Computed values

We ran PBE on ScIn2Al2GaN6 (Cm) and found that its bulk modulus K is 152 GPa.
We ran PET-MAD-S 1.6 (machine-learned potential) on the B2 AlIr(110) surface (Pm-3m, No. 221) (film thickness 8.5 Å) and found that its surface energy per unit area is 2.25 J m-2.
We ran vdW-DF-C09 on an isolated sheet of MoWSe4 (Cm, No. 8) (2-layer stack) (remark: doubtful) and found that its E_vac − E_CBM is 3.99 eV.
When the (11-20) surface of NaAgClBr (R3m) (8.1 Å film) is calculated with HSE06@PBE, the ionization energy is 6.63 eV.
We ran PBE on a neutral Al-on-Ga antisite defect (AlGa) in CuAu-I AlGaAs2 (calculated in a cell of 32 atoms) and found that its mean radial displacement of the defect's first coordination shell (positive outward) is -0.013 Å and its displacement d_max of the most displaced host atom is 0.013 Å.
We ran rev-vdW-DF2 on a substitutional As impurity at the Se site (AsSe) in W4S7Se (P3m1, No. 156) (1-in-4 replacement) (remark: doubtful: it includes the strain energy of another functional's geometry) and found that its substitution energy is 1.59 eV.
When the wurtzite gallium arsenide(10-10) surface (P6_3mc, No. 186) (film thickness 10.4 Å) is calculated with PBE, the ionization energy is 4.87 eV. In experiments on GaAs (F-43m), the ionisation energy is 5.4 eV (clean surface prepared in UHV, approximate).
We ran PBEsol on the AlGaNP(11-20) surface (P3m1, No. 156) (film thickness 3.5 Å) and found that its E_vac − E_CBM is 3.18 eV.
We ran PBEsol on the GaSc2N3(10-10) surface (P-3m1, No. 164) (film thickness 10.8 Å) and found that its surface energy per unit area is 2.85 J m-2.
When an isolated sheet of tungsten disulfide (P6_3/mmc, No. 194) (2-layer stack) is calculated with rev-vdW-DF2, the ionization energy is 5.49 eV. Experimentally, WS2 (R3m) has an ionisation energy of 5.74 eV (film, 1 layer).
When a substitutional O impurity at the N site (ON) in WTaCN (Pmm2, No. 25) (25% O-doped, at a (001) biaxial strain of -2% (ordered structure's axes)) is calculated with r2SCAN, the density of states within about 0.4 eV of the Fermi energy is 0.112 states/eV per atom.
We ran r2SCAN+D3(BJ) on Al2GaInSeS5 (Pm, No. 6) (remark: doubtful: it includes the strain energy of another functional's geometry) and found that its formation energy is -0.97 eV atom⁻¹.
We ran WC on a neutral O vacancy (VO) (site 1 of 4) in andalusite (Al2SiO5) (supercell size: 32 atoms, reference: pure elements) (remark: doubtful: it includes the strain energy of another functional's geometry) and found that its energy of formation is 5.98 eV.
When NbTiC2 (P4/mmm, No. 123) is calculated with PET-OMAD-S (machine-learned potential), the volume is 10.5 Å3/atom.
We ran AM05 on the HgCdTe2(11-20) surface (P3m1, No. 156) (film thickness 4.6 Å) and found that its surface energy per unit area is 0.19 J m-2.
When a substitutional Mn impurity at the In site (MnIn) (site 1 of 2) in Ga2In2Se3Te (P3m1, No. 156) (1-in-8 replacement) is calculated with PW91, the maximum spin magnetic moment on a single atom is 4.253 μ_B.
We ran PBE+rVV10L on MnRhP4 (P2/m) and found that its total magnetic moment per atom is 0.02 μ_B/atom.
We ran r2SCAN+rVV10 on Ruddlesden–Popper Ir2Sr3O7 (Ccce, No. 68) (remark: doubtful) and found that its density of states within about 0.4 eV of the Fermi energy is 0.508 states/eV per atom.
When a substitutional Zn impurity at the In site (ZnIn) in InAuGe2N4 (I-4, No. 82) (1-in-4 replacement) is calculated with r2SCAN (remark: doubtful), the density of states within about 0.4 eV of the Fermi energy is 0.144 states/eV per atom.
When B-tantala (C2/c, No. 15) is calculated with r2SCAN, the lattice constant a is 12.85 Å, the cell length b is 4.873 Å, the c lattice constant is 5.542 Å, the D_calc is 8.714 g/cm³, the ⟨dNN⟩ is 1.896 Å and the cell angle beta (conventional cell) is 103.8 °. Experimentally, Ta2O5 (C2/c) has a = 12.785, b = 4.854, c = 5.528 Å (X-ray powder diffraction, on the paper's own axes). Experimentally, Ta2O5 (phase not stated) has a density of 8.24 g/cm³.
When the (110) surface of HfZrO4 (I41/a) (3.6 Å film) is calculated with PBE, the E_vac − E_CBM is 2.50 eV.
When a neutral W vacancy (VW) (site 1 of 2) in MoW3Si8 (Pmmm, No. 47) (calculated in a cell of 24 atoms) is calculated with PBE (remark: doubtful: the average over energy may be far from the value at the Fermi level itself, and can even change the other way), the density of states within about 0.4 eV of the Fermi energy is 0.160 states/eV per atom.
We ran HSE06@PBE on the (11-20) surface of BaGeF6 (R-3m) (3.7 Å film) and found that its ionization energy is 10.62 eV.
When a neutral O interstitial in MgCaO2 (R-3m) (28-atom cell) is calculated with PBEsol, the displacement d_max of the most displaced host atom is 0.822 Å.